First-principles data

rhombohedral Ta5W3 intermetallic in R32, #155 (uniaxially strained by +1% along [0001]) was studied in CHGNet 0.3.0 (machine-learned potential), where its atomic volume equals 17.7 A^3/atom.
HfZr5C3N3 in Cm (-2.4% biaxial strain in the (001) plane) was studied in PET-MAD-S 1.6 (machine-learned potential), where its atomic volume equals 12.1 A^3/atom.
diaboleite (H4Pb2CuO4Cl2) was studied in r2SCAN, where its atomic volume equals 14.6 A^3/atom. As measured, it has a volume of 14.63 Å³/atom (diffraction).
tetragonal MoCrIr6 intermetallic in P4/mmm, #123 (uniaxially strained by -4.5% along [100]) was studied in PBEsol, where its atomic volume equals 13.6 A^3/atom.
Within r2SCAN+D3(BJ), trigonal V2Sn2SSe7 in P3m1, #156 is found to have an atomic volume of 22.3 A^3/atom.
Within r2SCAN, cubic CdAuSn intermetallic in F-43m, #216 is found to have an atomic volume of 23.5 A^3/atom.
Mg2HgZnTe4 in R3m was studied in vdW-DF-cx, where its atomic volume equals 32.6 A^3/atom.
Within r2SCAN, tetragonal Ba2ZrTiO6 (barium zirconium titanium oxide) in P4/mmm, #123 is found to have an atomic volume of 13.9 A^3/atom.
Within HSE06, tetragonal Al3B2Sb5 in I-4m2, #119 ((001) biaxial strain, ε = -4.5%) is found to have an atomic volume of 23.0 A^3/atom.
tetragonal Au2CuGa intermetallic in P4/mmm, #123 was studied in LDA, where its atomic volume equals 14.8 A^3/atom.
Within r2SCAN, trigonal RbLiPtF6 (rubidium lithium platinum fluoride) in P312, #149 is found to have an atomic volume of 16.5 A^3/atom.
trigonal Al6N2P3As in P3m1, #156 was studied in r2SCAN, where its atomic volume equals 17.2 A^3/atom.
Within PET-OMat-S (machine-learned potential), orthorhombic Ni2In intermetallic in Pnma, #62 is found to have an atomic volume of 13.9 A^3/atom. As measured, Ni2In (P63/mmc) has a volume of 13.56 Å³/atom (diffraction).
monoclinic Zn4HgS2Te3 in Cm, #8 was studied in Stillinger-Weber (force field), where its atomic volume equals 25.8 A^3/atom.
MoSnS2Se2 in C2/m was studied in vdW-DF3-opt2, where its atomic volume equals 22.0 A^3/atom.
Within PET-OMat-S (machine-learned potential), orthorhombic V3RhPt4 intermetallic in Amm2, #38 (at 12 gigapascals) is found to have an atomic volume of 13.7 A^3/atom.